DFT results

Within r2SCAN, NbSi6W2 (C222) is found to have a cell volume per atom of 13.7 Å³ per atom. Within r2SCAN, Br2Cl4STl2 (I4/mmm) is found to have a cell volume per atom of 27.6 Å³ per atom. Within r2SCAN+rVV10, AgPd5Al4 (P4/mmm) is found to have a cell volume per atom of 14.4 Å³ per atom. Within HSE06, EuGe2-type barium disilicide is found to have a cell volume per atom of 25.4 Å³ per atom. As measured, it has a volume of 25.20 Å³/atom (diffraction).